Computed values

## triclinic Fe6AlIn3Si6 [#1]
r²SCAN results
excess enthalpy over a mechanical mixture of P-1 Fe3Al2Si3 and P-1 Fe3In2Si3: 5.078 meV atom⁻¹

## monoclinic ScAu8Ga2 [#12]
PET-OMat-S (machine-learned potential) results
remark: without LO-TO splitting
top zone-centre optical mode: 214 cm-1

## monoclinic Cu2CoSiO5 [#12]
PBEsol results
remark: doubtful
formation energy: -1.30 eV/atom

## orthorhombic GaBP2 [#65]
r²SCAN results
density: 3.574 g/cm³
avg. NN distance rNN: 2.080 Å
lattice parameter a: 8.438 Å
b lattice parameter: 9.034 Å
cell parameter along the c axis: 3.474 Å
Ga–neighbour distance averaged over the 4 closest atoms: 2.332 Å

## Ba2PdO3 [Immm]
PBEsol results
cell volume per atom: 17.2 Å3/atom
experiment: volume = 17.39 Å³/atom (diffraction)

## triclinic ordered InAs0.25Sb0.75 [#2], arsenic-site phosphorus (P_As), 1 in every 4 substituted
r²SCAN results
substitution energy E_sub: 0.18 eV

## orthorhombic CdHg3STe3 [#25], cadmium-site gallium (Ga_Cd), 1 in every 4 substituted
PBEsol results
substitution energy E_sub: 0.46 eV

## monoclinic PdAgS4 [#13], neutral vacancy on the palladium sublattice (V_Pd), supercell size: 24 atoms, reference: pure elements
HSE06 results
remark: doubtful: it includes the strain energy of another functional's geometry
defect formation enthalpy ΔHf: 2.39 eV

## Mg6ZnHgSe6Te2 [Cm]
LDA results
remark: doubtful: it includes the strain energy of another functional's geometry
excess enthalpy over a mechanical mixture of Pm Mg3ZnSe3Te and Pm Mg3HgSe3Te: 0.24 meV atom⁻¹

## Cd3Zn2S5 [Cm]
r2SCAN+D3(BJ) results
calculated largest spacing between adjacent energy levels near the Fermi level: 1.734 eV
calculated HOMO-LUMO gap: 1.734 eV

## orthorhombic Ga7AlP6As2 [#35], arsenic-site silicon (Si_As), 1 in every 4 substituted
r²SCAN results
remark: doubtful
total spin moment ms of the cell: 0.333 μB
highest spin moment of any atom: 0.077 μB

## monoclinic Sc4Ag2HgAl [#12]
HSE06 results
calculated energy gap: 0.00 eV